Simulation summary

Calculations on PbSnO3 in P4mm with vdW-DF (remark: without LO-TO splitting) yield a highest phonon wavenumber at q = 0 (without LO–TO splitting) of 561 cm⁻¹.
With GFN1-xTB (tight binding), we obtain for Sn5Ge3Si4 in P3m1 (-1.5% uniaxial strain along [1-100]) an energy difference ΔE with respect to the unstrained lattice of 1.208 meV per atom and a longitudinal stress in uniaxial tension (+) or compression (−) of -0.826 GPa.
Calculations on GaB4N5 in R3m (+2% equibiaxial strain in (10-10)) with GFN1-xTB (tight binding) (remark: doubtful: the gap is so narrow that the bands may be inverted) yield an electron effective mass of 2.11 m_0.
Calculations on MgCdSn2O6 in R3 with GGA-PBE yield a hole conductivity effective mass (directional harmonic mean) of 2.366 m_0, a Voigt–Reuss–Hill shear modulus of 56.50 GPa, an E_Hill of 148.3 GPa, an elastic tensor component C11 of 256.0 GPa and an elastic tensor component C12 of 119.5 GPa.
Calculations on Rh3Si2 in P-3m1 (+2% biaxial strain in the (0001) plane) with MACE-MPA-0 (machine-learned potential) (remark: without LO-TO splitting) yield a highest phonon wavenumber at q = 0 (without LO–TO splitting) of 308 cm⁻¹.
Calculations on fluorite-type lutetium dihydride (-3% equibiaxial strain in (001)) with PET-OMat-S (machine-learned potential) (remark: without LO-TO splitting) yield a highest phonon wavenumber at q = 0 (without LO–TO splitting) of 1237 cm⁻¹. In experiments on unstrained LuH2 (Fm-3m), the highest zone-centre phonon is 1200 cm⁻¹ (powder, Raman spectroscopy).
Calculations on InGaN2 in P3m1 with GFN1-xTB (tight binding) yield a bulk modulus B_0 of 86 GPa.
With GGA-PBEsol, we obtain for NbRuCo in Imma (+2% equibiaxial strain in (100)) a length of lattice vector a of 4.707 angstrom, a cell parameter along the b axis of 5.081 angstrom, a c-axis lattice parameter of 7.037 angstrom, a ρ of 9.983 g/cm^3, a mean nearest-neighbour distance of 2.542 angstrom and a smallest first-neighbour distance of cobalt of 2.353 angstrom.
Calculations on ScGe2SbTe5 in P3m1 with GGA-PBEsol yield a hole conductivity effective mass (directional harmonic mean) of 0.119 m_0.
With GGA-PBEsol, we obtain for fluorite-type Al2Cu (at a pressure of 10 GPa) a length of lattice vector a of 5.571 angstrom, a ρ of 4.514 g/cm^3, a mean nearest-neighbour distance of 2.412 angstrom, a smallest first-neighbour distance of copper of 2.412 angstrom, a longest Cu bond length in the first coordination shell of 2.412 angstrom and a volumetric change of -7.740 %. Experimentally, Al2Cu (θ, I4/mcm) at ambient pressure has a density of 4.27 g/cm³.
Calculations on InAlP2 in P-4m2 ([001] axis strained uniaxially by +0.5%) with GFN1-xTB (tight binding) yield an energy difference ΔE with respect to the unstrained lattice of 0.097 meV per atom and a longitudinal stress in uniaxial tension (+) or compression (−) of 0.253 GPa.
Calculations on antifluorite dirubidium selenide with LDA yield a volume per atom of 39.3 Å³/atom. As measured, it has a volume of 42.97 Å³/atom (diffraction).
With GFN1-xTB (tight binding), we obtain for In3P2As in I-4m2 a volume per atom of 27.0 Å³/atom.
Calculations on Sn2SSeTe2 in P3m1 with rev-vdW-DF2 yield a ρ of 5.988 g/cm^3, a mean nearest-neighbour distance of 2.890 angstrom, a length of lattice vector a of 3.958 angstrom, a c-axis lattice parameter of 12.34 angstrom and an average Sn-site bond length (6 nearest neighbors) of 2.981 angstrom.
Calculations on 27R-SiC in R3m (+1% biaxial strain in the (0001) plane) with GGA-PBEsol yield an electron effective mass of 0.39 m_0. In experiments on unstrained SiC (α, P63mc), the electron mass is 0.6 m_e (averaged effective mass).
With SevenNet-0+D3(BJ) (machine-learned potential), we obtain for SnGe2SiO8 in C2/m a volume per atom of 9.7 Å³/atom.